compound & symmetry & system & experiment & method & result \\
\hline
monoclinic As1 La3 O1 S2 & #12 & - & - & MACE-MPA-0+D3(BJ) (machine-learned potential) & lowest optical phonon frequency at Γ (imaginary shown as negative) 58.19 cm⁻¹ \\
rhombohedral Bi1 Ni1 O3 & #161 & uniaxial strain ∥ [0001]: +1% & - & PBEsol+DMFT & largest lasting magnetic moment of any d shell in the paramagnetic regime 0.618 μ_B; largest instantaneous d-shell magnetic moment 1.381 μ_B; mass enhancement m*/m 2.631 \\
PbIn2O4 & Fd-3m & - & - & LDA & V/N 14.8 Å3/atom \\
Heusler MnFe2Si & - & -2% (001) biaxial strain & unstrained MnFe2Si (Fm-3m): volume = 10.92 Å³/atom (diffraction) & LDA & V/N 10.1 Å3/atom \\